Compound, Symmetry, Case, Theory, Remark, Result, experiment
Ru4RhPt, P-6m2, -, PBEsol, -, volume 13.7 Å³ per atom, -
ordered Rb0.2Cs0.8F, C2/m, -, PBEsol, -, volume 25.5 Å³ per atom, -
ordered Cd0.25Hg0.25Zn0.5Se, Cm, -, PBEsol, -, theoretical band gap 0.31 eV, -
orthorhombic tridymite (SiO2), C222_1, under uniaxial strain of -3% in the [001] direction, r2SCAN, without LO-TO splitting, top optical phonon 1268 cm⁻¹, unstrained SiO2 (P42/mnm): highest zone-centre phonon = 966.2 cm⁻¹ (Raman)
antifluorite Mg2C, -, -, HSE06, -, energy of formation 0.21 eV per atom, -
AuAgF6, P312, -, SevenNet-0 (machine-learned potential), -, elastic constant C44 9.56 GPa; Poisson's ratio (Hill average) 0.380; longitudinal speed of sound in a polycrystal 2.562 km/s; transverse speed of sound in a polycrystal 1.129 km/s; elastic Debye temperature 153.6 K, -
InBiTa2O8, P-1, -, SevenNet-0 (machine-learned potential), -, volume 13.1 Å³ per atom, -
Ba3Ta2O8, R-3m, -, LDA, doubtful: it includes the strain energy of another functional's geometry, energy of formation -3.24 eV per atom, -
Fr2MoOCl5, I4mm, -, HISS, -, bulk modulus 9 GPa, -
ordered Cd2Ta0.5Nb0.5N3, C2, -, PBEsol, doubtful, static permittivity 33.6, -
Na2V2Br5Cl, Amm2, -, PET-OMat-S (machine-learned potential), not the ground state, energy of formation -1.21 eV per atom, -
MgHfN2, I4_1/amd, -, optB88-vdW, -, theoretical smallest direct gap 0.877 eV, -
Pb2BiNbO6, C2/m, -, HSE06, -, density 8.997 g/cm³; mean distance to the nearest neighbour 2.119 Å; lattice constant a 10.05 Å; lattice constant b 5.872 Å; lattice constant c 6.141 Å; β of the conventional cell 124.2 °, -
Fr2CuCl5, P4/mmm, -, PBEsol, -, density of states within about 0.2 eV of the Fermi level 0.531 states/eV per atom; spin polarisation near the Fermi level 36.72 %; largest spin moment on one atom 0.225 μB, -
Hf2Mn, I4/mmm, -, HSE06, -, energy of formation 0.42 eV per atom, -
Sc3In3GaN7, R3m, "biaxial ε_∥ = +1%, (0001) plane", PBEsol, without LO-TO splitting, top optical phonon 621 cm⁻¹, -
ZrVS3Se, P3m1, -, rVV10, -, net moment 0.17 μB per atom, -
ordered Mg0.5Cd0.5S0.5Te0.5, P3m1, "under uniaxial strain of +1% in the [0001] direction, other dimensions fixed", HSE06, -, lowest optical phonon at the zone centre (negative if imaginary) 43.89 cm⁻¹, -
KNaZn3O4, Cm, -, vdW-DF3-opt1, -, theoretical smallest direct gap 1.174 eV, -
NbBS, R-3m, -, r2SCAN+D3(BJ), -, lowest optical phonon at the zone centre (negative if imaginary) 138.7 cm⁻¹, -
CaMnCr4Se8, F-43m, -, PBEsol, -, volume 22.0 Å³ per atom, -
RbLiTe, P-6m2, -, r2SCAN, -, volume 34.6 Å³ per atom, -
Pb3Sn3S4Se2, P3m1, "+2% uniaxial strain along [0001], other dimensions held", N12, doubtful: the differences between the cells may be largely numerical noise or rounding; without LO-TO splitting, top optical phonon 230 cm⁻¹, -
V2Ni, Fmmm, "biaxial ε_∥ = +2%, (010) plane", PBEsol, -, volume 12.1 Å³ per atom, -